Simulation summary

We ran r²SCAN+U+rVV10 on Sr₂CrMoO₆ [I4/m, #87] and found that its maximum local moment m_max is 2.29 μ_B, its μ_0M_s is 0.00 T and its energy by which FM order is favored over the best competing order is -63 meV per magnetic atom. When BiF₃ [Ama2, #40] is calculated with r2SCAN meta-GGA, the E_f is -2.6 eV/atom. Measurements on BiF3 (cubic, Fm-3m) find a formation enthalpy of -904 kJ/mol. We ran HSE06 hybrid DFT on ordered Rb₀.₅K₀.₅Sn [Cc, #9] and found that its calculated electronic band gap is 1.2 eV. When Na₂Cu₂Mn₃O₁₀ [C2/m, #12] is calculated with r²SCAN+U, the calculated E_g^dir is 1.63 eV. When ZnCo2O4 [Fd-3m] is calculated with r²SCAN+U, the bulk modulus K is 229 GPa. When Ba₂TaO₃(BO₃) [P2₁, #4] is calculated with r2SCAN meta-GGA, the density is 6.26 g/cc, the E_compound − E_competing phases is 13 meV per atom and the cohesive energy (E_coh) is 6.68 eV/atom. We ran r2SCAN meta-GGA on BaIn₂Ge₂ [Pnma, #62] and found that its density is 5.98 g/cc, its E_compound − E_competing phases is 8 meV per atom, its cohesive energy (E_coh) is 3.36 eV/atom and its D(E_F) is 0.09 per eV per atom. We ran DFT (PBEsol) on Li₂Co₃ [P4/nmm, #129] and found that its density is 5.12 g/cc and its D(E_F) is 0.87 per eV per atom. We ran r2SCAN meta-GGA on CaCuGe₂O₆ [C2/c, #15] and found that its calculated E_g^dir is 1.10 eV. When NaLaTc2O6 [R32] is calculated with r2SCAN meta-GGA, the maximum local moment m_max is 1.47 μ_B, the μ_0M_s is 0.00 T and the energy by which FM order is favored over the best competing order is -324 meV per magnetic atom. We ran HSE06 under pressure (with r²SCAN's cells and pressures) on AgAuF4 [I4/mcm] and found that its HSE06 band gap volume deformation potential is 5.14 eV and its volume deformation potential a_V of the smallest direct HSE06 gap is 5.10 eV. When SrLa₂H₈ [I4/mmm, #139] is calculated with DD-RSH-CAM with spin-orbit coupling, the calculated difference between the lowest direct and fundamental band gaps (E_dir − E_g) in DD-RSH-CAM is 1.57 eV. When SiBPO₆ [P2₁2₁2₁, #19] (gap: G0W0) is calculated with the Bethe-Salpeter equation (on r²SCAN's bands, from G0W0's gap), the calculated first bright exciton energy (based on the G0W0 gap) is 10.05 eV. When AgBr2 [C2/m] is calculated with HSEsol, the maximum local moment m_max is 0.33 μ_B and the μ_0M_s is 0.13 T. When ThOBr [P4/nmm, #129] is calculated with r²SCAN+rVV10, the volume per atom is 21 Å3/atom. We ran r2SCAN meta-GGA on MnFe₆InH₂ [Fm-3m, #225] and found that its volume per atom is 11 Å3/atom. When Re₂CoN [P-6m2, #187] is calculated with r2SCAN meta-GGA, the maximum local moment m_max is 1.56 μ_B, the μ_0M_s is 0.00 T, the unsigned degree of spin polarisation at E_F is 0.0 % and the energy by which FM order is favored over the best competing order is -14 meV per magnetic atom. We ran r²SCAN, on the structure from r²SCANh, of the electrons alone, at long wavelengths on CuPN₂ [I-42d, #122] and found that its refractive index n (r2SCAN) is 2.452 and its birefringence Δn (r2SCAN) is 0.032. We ran HSE06 hybrid DFT on BrCl [C2/m, #12] and found that its calculated electronic band gap is 1.3 eV. When TiFeCo3Al3 [R3m] is calculated with DFT (PBE), the calculated electronic band gap is 0.0 eV. We ran r²SCAN+rVV10 on MnBr2 [P2/m] and found that its density is 4.60 g/cc, its E_compound − E_competing phases is 21 meV per atom and its cohesive energy (E_coh) is 3.34 eV/atom. Measurements on MnBr2 (P-3m1) find a cohesive energy of 3.09 eV per atom (heats of formation). Measurements on MnBr2 (hexagonal, P-3m1) find a density of 4.38 g/cm³. When GdZr₄C₄N [P4/nmm, #129] is calculated with r2SCAN meta-GGA, the E_f is -1.1 eV/atom. When MgCuAs [P6₃mc, #186] is calculated with r2SCAN meta-GGA, the volume per atom is 17 Å3/atom. Measurements on MgCuAs (P4/nmm) find a volume of 16.31 Å³/atom (diffraction). We ran r2SCAN meta-GGA on BaNi₂Ge [Pmmn, #59] and found that its calculated electronic band gap is 0.0 eV. When TlAgF3 [I4/mcm] is calculated with HSE06 hybrid DFT, the calculated electronic band gap is 0.0 eV. We ran r²SCAN+U on Fe₇(AsO₄)₆ [P-1, #2] and found that its density is 4.48 g/cc and its E_compound − E_competing phases is -8 meV per atom. When Lu₃O₄Cl [P4/mmm, #123] is calculated with r2SCAN meta-GGA, the density is 8.19 g/cc, the E_compound − E_competing phases is 229 meV per atom and the cohesive energy (E_coh) is 6.66 eV/atom. We ran DFT (PBE) on BaTa2O6 [P63/mcm] and found that its E_f is -3.0 eV/atom. We ran r2SCAN meta-GGA on RbHgCl3 [Pm-3m] and found that its G-modulus is 12 GPa and its elastic modulus (E) is 32 GPa. When AgCd₂GaS₄ [I-4, #82] is calculated with HSEsol, the calculated electronic band gap is 1.9 eV. As measured, AgCd2GaS4 (Pmn21) has a band gap of 2.28 eV (single crystal, 297 K, optical absorption edge). We ran r2SCAN meta-GGA on Mg₂BeTeO₆ [Pnma, #62] and found that its density is 4.68 g/cc, its E_compound − E_competing phases is -3 meV per atom and its cohesive energy (E_coh) is 4.96 eV/atom. When YMnIn [Imma, #74] is calculated with r2SCAN meta-GGA, the net magnetization is 0.0 μ_B/atom.